Calculated properties

Within PBEsol+DMFT, tetragonal CoCuP [P4/nmm, tetragonal] is found to have a largest lasting moment of a d shell in the paramagnet of 0.147 μB, a largest instantaneous moment of a d shell of 1.376 μB and a mass enhancement of the quasiparticles of 1.274.
Within r2SCAN+rVV10, a neutral vacancy on the Co sublattice in cubic VFeCoGa [F-43m, cubic] (32 atoms/cell) (remark: doubtful) is found to have a density of states within about 0.4 eV of the Fermi level of 0.485 states/eV per atom, a spin polarisation near the Fermi level of 31.18 %, a net spin moment of the cell of 4.817 μB and a largest spin moment on one atom of 1.784 μB.
a (0001)-oriented hexagonal Au₂Ga₂Sb surface [P6₃/mmc, hexagonal] (film thickness 19.2 Å) was studied in DFT-HSE06 (remark: doubtful), where its density of states within about 0.2 eV of the Fermi level equals 0.229 states/eV per atom.
Within rVV10, substitutional Cr on the Pt site in monoclinic PtBr₂I₂ [C2/m, monoclinic] (substituted fraction x = 1/5) (remark: doubtful: the moment doesn't fit the electron count, so bands are partly filled on this k-mesh) is found to have a computed gap between filled and empty levels of 0.000 eV.
Within MGGAC, Sb on a lattice site in body-centered cubic V (substituted fraction x = 1/32) is found to have a density of states within about 0.4 eV of the Fermi level of 1.420 states/eV per atom.
a (100)-oriented tetragonal Cu₈In surface [I4/mmm, tetragonal] (film thickness 7.8 Å) was studied in DFT-HSE06 (remark: doubtful), where its density of states within about 0.2 eV of the Fermi level equals 0.225 states/eV per atom.
Within DFT-r2SCAN, substitutional Ga on the Al site (site 2 of 4) in trigonal In₂Al₄As₅Sb [P3m1, trigonal] (substituted fraction x = 1/16) is found to have a lattice constant a of 4.161 Å, a lattice constant c of 20.60 Å, a mean distance from the doped site to its 4 nearest neighbours of 2.507 Å and a change in volume per atom of 0.018 %.
Within DFT-PBEsol, triclinic ordered In₃Te₁.₅Se₀.₅S₂ [P1, triclinic] is found to have a density of states within about 0.4 eV of the Fermi level of 0.232 states/eV per atom and an energy of mixing from In3Se2S2 and In3Te2S2 in the C2/m structure of 2.543 meV/atom.
Within PET-OMAD-S (machine-learned potential), tetragonal Sc₂ZrAlSi [P4/mmm, tetragonal] is found to have a shear modulus (Hill average) of 43.62 GPa, a Young's modulus (Hill average) of 107.9 GPa, an elastic constant C11 of 191.4 GPa, an elastic constant C12 of 2.28 GPa, an elastic constant C13 of 0.89 GPa and an elastic constant C33 of 227.1 GPa.
a (11-20)-oriented rhombohedral AuGaS₂ surface [R-3m, rhombohedral] (film thickness 7.2 Å) was studied in optPBE-vdW, where its ionization energy equals 6.23 eV.
cubic LaPd₇ [Fm-3m, cubic] was studied in optB88-vdW, where its density of states within about 0.4 eV of the Fermi level equals 1.073 states/eV per atom.
monoclinic ordered MoP₁.₅As₀.₅ [Cm, monoclinic] was studied in DFT-r2SCAN, where its shortest distance between two atoms equals 2.192 Å.
Within DFT-PBEsol, substitutional Re on the Pt site in hexagonal Pt₃In₂ [P6₃/mmc, hexagonal] (substituted fraction x = 1/24) is found to have a substitution energy of 2.75 eV.
Within DFT-PBEsol, tetragonal Pd₉Ni₂Te [P4/mmm, tetragonal] is found to have a lattice constant a of 3.894 Å and a lattice constant c of 11.47 Å.
Within PET-OMat-S (machine-learned potential), orthorhombic Ir₄Ag₃ [Fmmm, orthorhombic] is found to have a volume of 15.9 Å³/atom.
a (001)-oriented monoclinic Pd₃AuSn surface [C2/c, monoclinic] (film thickness 6.9 Å) was studied in DFT-HSE06 (remark: doubtful: it includes the strain energy of another functional's geometry), where its surface energy equals 1.07 J/m2.
MgPb2SnSe4 [P-1] was studied in DFT-HSE06, where its computed widest gap near the Fermi level equals 0.773 eV and its computed gap between filled and empty levels equals 0.773 eV.
Within DFT-HSE06, β-Lu₂Si₂O₇ is found to have a computed band gap of 6.52 eV. When Lu2Si2O7 (C2/m) is measured, the optical gap is 7.15 eV (10 K, exciton peak in synchrotron VUV luminescence excitation).
Within MS-B86bl, substitutional P on the C site (site 4 of 6) in triclinic ordered Sn₁.₅Si₂.₅GeC₃ [P1, triclinic] (substituted fraction x = 1/12) (remark: doubtful: it includes the strain energy of another functional's geometry) is found to have a substitution energy of 0.40 eV.
Within DFT-PBEsol, a (101)-oriented tetragonal AgBiOSe surface [P4/nmm, tetragonal] (film thickness 11.0 Å) is found to have an electron affinity of 4.69 eV.
Within HSE12s, monoclinic ZrScPd₁₆ [C2/m, monoclinic] (remark: doubtful: it includes the strain energy of another functional's geometry) is found to have an energy of mixing from ScPd8 and ZrPd8 in the I4/mmm structure of -0.294 meV/atom.
α-Pt₂Si was studied in DFT-PBEsol, where its bulk modulus equals 231 GPa.
Within r2SCAN+SOC, S substituting for P (8-fold site) in WP2 [C2/m] (1 in 24) is found to have a density of states within about 0.4 eV of the Fermi level of 0.298 states/eV per atom.
Within MACE-MPA-0 (machine-learned potential), a neutral Se interstitial in cubic Cr₂GaSe₄ [Fd-3m, cubic] (relative to the pure elements, supercell of 28 atoms) is found to have a defect formation energy of 1.72 eV.